Simulation summary

According to revPBE, ordered Ge0.5Si0.5O2 [Imm2] has a calculated band gap Eg of 4.37 eV.

At the PBE+D3(BJ) level, WMo3S4Se4 [P3m1] (shear strain of +3.6% between the [11-20] and [1-100] directions) shows a calculated band gap Eg of 0.29 eV.

At the HSE06@PBE level, α-quartz GeO2 [P3221] shows a calculated band gap Eg of 5.03 eV. When it is measured, the band gap is 6.6 eV (hexagonal, quartz type).

According to GW (G0W0 from PBEsol), K2Se [Fm-3m] (on the lattice of K2Te) has a calculated band gap Eg of 3.09 eV.

According to DFT (PBEsol), TaNbRu2 [P4/mmm] (+1.6% biaxial strain in the (001) plane, other dimensions held) has a calculated band gap Eg of 0.00 eV.

At the HSE06@PBE level, InAlAs2 [P3m1] shows a calculated band gap Eg of 1.26 eV.

According to WC, IrP3 [Im-3] (lattice parameters set to IrAs3 values) has a calculated band gap Eg of 0.21 eV.

At the r2SCAN meta-GGA level, cubic perovskite PbSnO3 [Pm-3m] shows a calculated band gap Eg of 2.25 eV. As measured, PbSnO3 (Fd-3m) has a band gap of 2.8 eV (powder, UV-vis diffuse reflectance).

According to DFT (PBEsol), BaSc2HfO6 [P4/mmm] has a calculated band gap Eg of 1.59 eV.

At the HSE06@PBE level, CsO [Immm] shows a calculated band gap Eg of 3.28 eV.

According to GW (G0W0 from PBE), GaAlO3 [R32] has a calculated band gap Eg of 5.91 eV. Measurements on GaAlO3 (alloy, R-3c) find a band gap of 6.45 eV (film, XPS energy-loss onset).

At the DFT (PBE) level, ZrNb7 [P2/m] (-2.25% (100) biaxial strain, out-of-plane dimension fixed) shows a calculated band gap Eg of 0.00 eV.